Simulation summary

With GW (G0W0 from r2SCAN), we obtain for Cs2PdClBr3 (space group Amm2) a theoretical band gap E_g of 4.0 eV.

Calculations on Zr2WSi6 (space group C222) with GGA-PBEsol yield a bulk elastic modulus of 167 GPa.

With rigid-ion Morse (force field), we obtain for Ruddlesden-Popper Sr2TiO4 (space group I4/mmm) an atomic volume of 14 Å³ per atom. Experiment gives it a volume of 13.58 Å³/atom (diffraction).

Calculations on chalcopyrite MgSiP2 with HSE yield a theoretical band gap E_g of 2.0 eV. When MgSiP2 (I-42d) is measured, the band gap is 2.2 eV.

With HSE, we obtain for ordered Ba0.5Sr0.5IrGe3 (space group Amm2) a formation enthalpy of -0.6 eV atom⁻¹.

With GGA-PBEsol, we obtain for In2Ga2BAs5 (space group I-4m2) (ε_[110] = +3%, uniaxial) a strain-induced change in total energy of 4.250 meV atom⁻¹ and a uniaxial stress σ (positive in tension) of 2.087 GPa.

With optB86b-vdW, we obtain for HgI (space group Cmme) a DOS within ~0.2 eV of E_F of 0.844 states/eV per atom and an average band velocity magnitude at E_F of 3.221 10⁵ m/s.

Calculations on CaAg2SiS3Se (space group P1) with rev-vdW-DF2 yield a theoretical smallest direct gap of 1.015 eV.